Rb2Th(AsO4)2 (P21/c): calculated and measured properties

Volume. Experiment gives 15.96 Å³/atom (293 K, diffraction). Calculations give 16.05 Å³/atom with DFT (r2SCAN) and 15.68 Å³/atom with r2SCAN+rVV10.